First-principles data

InGa3As4 (Amm2) | SCAN (remark: doubtful: the gap is so narrow that the bands may be crossed or inverted) | calculated energy gap: 0.14 eV; vs lab value: In0.25Ga0.75As (alloy, F-43m): band gap = 1.18 eV (film, strained on GaAs, optical measurement)
CsICl2 (R-3m), (11-20) surface, 6.0 Å film | HSE06@PBE | calculated energy gap: 3.43 eV
monoclinic ZrSnS4 (P2/m), nanosheet, N = 3 layers | HSE06 hybrid DFT | calculated energy gap: 1.06 eV
tetragonal In2GaAsP2 (P4mm) | PBE+D4 | calculated energy gap: 0.00 eV
trigonal BAlAs2 (P3m1) | HSE06@PBE | calculated energy gap: 0.89 eV
orthorhombic SiC2O6 (C222) | DFT (PBEsol) | calculated energy gap: 6.62 eV
monoclinic TaVO5(010) (P21/m), 3.7 Å thick | r2SCAN meta-GGA | calculated energy gap: 2.27 eV
2H-SiC (P63mc) | DFT (PBE) | calculated energy gap: 2.31 eV; vs lab value: band gap = 3.2 eV (2H)
trigonal ordered GaP0.5As0.5 (P3m1) | DFT-LDA | calculated energy gap: 0.81 eV; vs lab value: GaP0.5As0.5 (alloy, F-43m): band gap = 2.0 eV (300 K)
Sb3AsO6 (P21) | B3LYP | calculated energy gap: 4.42 eV
orthorhombic MgCd2S3 (Imm2) | GLLB-SC | calculated energy gap: 3.35 eV
B3 AlSb | HSE06 hybrid DFT | calculated energy gap: 1.89 eV; vs lab value: band gap = 1.63 eV (300 K, bulk)